First-principles data

With DFT (LDA), we obtain for tetragonal GaAl4N2Sb3 [#119] a cell volume per atom of 19.0 Å³/atom.
With DFT-PBEsol, we obtain for BiCuO2 [P63/mmc] a cell volume per atom of 17.1 Å³/atom.
Calculations on rhombohedral SnGeSi8 [#160] with DFT-PBEsol yield a cell volume per atom of 21.5 Å³/atom.
With r2SCAN+D3(BJ)+SOC, we obtain for monoclinic silicon arsenide (at p = 6 GPa) a cell volume per atom of 19.7 Å³/atom.
Calculations on tetragonal AuCuAl2Te4 [#121] with HISS yield a cell volume per atom of 28.5 Å³/atom.
With DFT-r2SCAN, we obtain for tetragonal Pd2CuIn [#139] a cell volume per atom of 15.2 Å³/atom.
Calculations on PdPtNi2GeSi [P4mm] (-1.6% uniaxial strain along [110]) with SG4 yield a cell volume per atom of 12.8 Å³/atom.
Calculations on orthorhombic TiPd2 [#71] with TM yield a cell volume per atom of 15.0 Å³/atom.
Calculations on Sr2SbBr [I41/amd] with optB88-vdW yield a cell volume per atom of 36.6 Å³/atom.
Experimentally, CoSi2 (Fm-3m) at ambient pressure has a volume of 12.87 Å³/atom (diffraction). Calculations on tetragonal cobalt disilicide [#140] (at p = 1.5 GPa) with DFT-HSE06 yield a cell volume per atom of 11.6 Å³/atom.
With DFT-PBEsol, we obtain for rhombohedral CsBrF2 [#166] a cell volume per atom of 30.7 Å³/atom.
With MACE-MPA-0 (machine-learned potential), we obtain for orthorhombic LuGaO3 [#74] a cell volume per atom of 11.1 Å³/atom.
With PET-MAD-S 1.6 (machine-learned potential), we obtain for cubic CaYAgZn [#216] a cell volume per atom of 23.8 Å³/atom.
Calculations on tetragonal Mg4CuGa [#97] ((100) biaxial strain, ε = -3%) with HSE03 yield a cell volume per atom of 19.1 Å³/atom.
Calculations on monoclinic VZr2Se5S [#8] with rVV10 yield a cell volume per atom of 23.8 Å³/atom.
With DFT-PBEsol, we obtain for monoclinic Au2AgNiIn2 [#5] ((010) biaxial strain, ε = +2%) a cell volume per atom of 18.1 Å³/atom.
Calculations on trigonal RbScCdBr6 [#149] with DFT-r2SCAN yield a cell volume per atom of 36.5 Å³/atom.
With MACE-MPA-0 (machine-learned potential), we obtain for TaCu [P-6m2] a cell volume per atom of 15.2 Å³/atom.
With DFT (LDA), we obtain for trigonal Ca3SrNb2O9 [#164] a cell volume per atom of 14.3 Å³/atom.
With HSE06+D3, we obtain for rhombohedral Cu2TeBr6 [#148] (under uniaxial strain of -2.4% in the [1-100] direction) (remark: doubtful: the cell may not be fully relaxed) a cell volume per atom of 29.5 Å³/atom.
With DFT-PBEsol, we obtain for tetragonal Cs2Cd2F4BrCl [#107] a cell volume per atom of 25.3 Å³/atom.
With DFT-r2SCAN, we obtain for trigonal Ga2AlPSb2 [#156] ((10-10) biaxial strain, ε = -1%) a cell volume per atom of 25.8 Å³/atom.
Calculations on orthorhombic CrPd2Ni3P3 [#38] with DFT-r2SCAN yield a cell volume per atom of 12.2 Å³/atom.
Calculations on monoclinic Li2YScS4 [#10] with DFT-r2SCAN yield a cell volume per atom of 19.2 Å³/atom.